Computed values

We ran PET-MAD-S 1.6 (machine-learned potential) on PbMg2ZnSeTe3 in #38 and found that its volume is 27.0 Å³/atom.

When ZrV5W2 in #139 is calculated with r2SCAN+SOC, the volume is 14.9 Å³/atom.

When CaWO4 in I41/a (+1.5% biaxial strain in the (001) plane) is calculated with r²SCAN, the volume is 13.2 Å³/atom. Experiment gives unstrained CaWO4 (I41/a) a volume of 13.04 Å³/atom (298 K, diffraction).

When RuPt3 in #221 is calculated with r²SCAN, the volume is 14.8 Å³/atom.

When MgAl2Te4 in #166 is calculated with r2SCAN+D3(BJ), the volume is 30.8 Å³/atom.

When K4BrCl3 in Imm2 is calculated with PET-OMAD-S+D3(BJ) (machine-learned potential), the volume is 37.0 Å³/atom.

We ran HSE on VRuGe in #187 and found that its volume is 13.7 Å³/atom.

We ran N12 on Sc2AlInO6 in #14 and found that its volume is 10.4 Å³/atom.

When N in #15 (+2% strain applied along the [001] axis) is calculated with rev-vdW-DF2, the volume is 21.2 Å³/atom.

When YNi2Si2 in #139 (under biaxial strain of +2% in the (110) plane) is calculated with rev-vdW-DF2, the volume is 15.2 Å³/atom. In the lab, unstrained YNi2Si2 (I4/mmm) shows a volume of 14.97 Å³/atom (diffraction).

When KH2N in #11 is calculated with r2SCAN+D4, the volume is 12.9 Å³/atom. When it is measured, the volume is 13.86 Å³/atom (diffraction).

We ran r²SCAN on ordered In0.5Ga0.5S in #140 and found that its volume is 23.0 Å³/atom.

We ran GGA-PBEsol on In3AlPSb3 in #38 and found that its volume is 30.8 Å³/atom.

When anti-Ruddlesden–Popper Ca4Bi2O is calculated with HSE, the volume is 26.5 Å³/atom.

When Ta3Nb2CN4 in #187 is calculated with SCAN, the volume is 10.8 Å³/atom.

When ScTlSe2 in #194 is calculated with GGA-PBEsol, the volume is 24.9 Å³/atom.

We ran PET-OMAD-S (machine-learned potential) on γ-TiCu in #129 (under biaxial strain of -1.2% in the (100) plane) and found that its volume is 13.7 Å³/atom. In the lab, unstrained TiCu (P4/nmm) shows a volume of 14.22 Å³/atom (diffraction).

We ran rVV10 on WZrMo2S8 in P-6m2 and found that its volume is 19.5 Å³/atom.

We ran r²SCAN on AgCuF6 in #149 and found that its volume is 11.8 Å³/atom.

We ran rVV10 on ZrTe2 in R-3m (at 3 GPa) and found that its volume is 29.8 Å³/atom.

We ran HSE03 on NiAl2 in #189 and found that its volume is 13.3 Å³/atom.

We ran PET-OMAD-S (machine-learned potential) on NiCu3Ag2 in P-3m1 (-1% uniaxial strain along [0001]) and found that its volume is 13.0 Å³/atom.

We ran optB86b-vdW on Ni2SnSb in #187 and found that its volume is 17.2 Å³/atom.

When Nb3In in #223 (under biaxial strain of +1% in the (110) plane) is calculated with BLYP, the volume is 19.7 Å³/atom. Experimentally, unstrained Nb3In (Pm-3n) has a volume of 18.64 Å³/atom (diffraction).

When MnS2 in #166 (under biaxial strain of +3.6% in the (0001) plane) is calculated with DFT-LDA, the volume is 18.0 Å³/atom. Experimentally, unstrained MnS2 (Pa-3) has a volume of 18.76 Å³/atom (diffraction).

We ran GGA-PBEsol on monoclinic AlNbO4 in #12 and found that its volume is 11.7 Å³/atom.

When BaCaAu2Ag2 in P-3m1 is calculated with DFT-LDA, the volume is 23.9 Å³/atom.

We ran vdW-DF-C09 on BaAu2Ga2 in #139 (+1.5% strain applied along the [001] axis) and found that its volume is 22.9 Å³/atom.

When Al7PAs4Sb2 in R3m is calculated with PET-MAD-S 1.6 (machine-learned potential), the volume is 24.3 Å³/atom.

We ran MACE-MPA-0 (machine-learned potential) on Sc2S2Te in #71 and found that its volume is 25.4 Å³/atom.

When SrRu2O6 in P-31m (-1.6% biaxial strain in the (10-10) plane) is calculated with r²SCAN, the volume is 13.3 Å³/atom.

We ran r²SCAN on ordered Mo0.5W1.5Nb in #123 and found that its volume is 16.5 Å³/atom.